First-principles data

formula  space group  system  functional  remark  mean atomic volume [Å³/atom]  lab value
ZrHfSe4  P4/mmm  -  PET-OMat-S (machine-learned potential)  -  23.8  -
CoPd  P-6m2  -0.75% uniaxial strain along [0001]  DFT-r2SCAN  -  13.1  -
RuCo3Si8  R-3m  at 2 GPa  SevenNet-0 (machine-learned potential)  -  13.3  -
TaVSe5  I4mm  at 6 GPa  DFT-PBEsol  -  22.4  -
Cr1 K1 O3 Sr1  Cmce  -  PBE+U  -  16.8  -
Sn2GeSi2  R3m  -1% biaxial strain in the (0001) plane  GFN1-xTB (tight binding)  -  26.3  -
Ga1 Ta1  Cmmm  -  MACE-MPA-0 (machine-learned potential)  -  16.8  -
CsCl-type TlBr  Pm-3m  -  DFT-PBEsol  -  30.0  volume 31.52 Å³/atom (diffraction)
Pb3Zr2TiO9  Amm2  -1.5% biaxial strain in the (001) plane  SevenNet-l3i5+D3(BJ) (machine-learned potential)  -  13.9  -
S5 Se3 Sn4  R3m  -0.75% uniaxial strain along [1-100]  DFT-r2SCAN  -  24.9  -
rock-salt VN  Fm-3m  -  CHGNet 0.3.0 (machine-learned potential)  doubtful: the cell's symmetry or starting geometry may have kept it from a lower structure  8.8  volume 8.77 Å³/atom (diffraction)
C1 Ge2 O6  C222  -  SevenNet-l3i5 (machine-learned potential)  -  13.4  -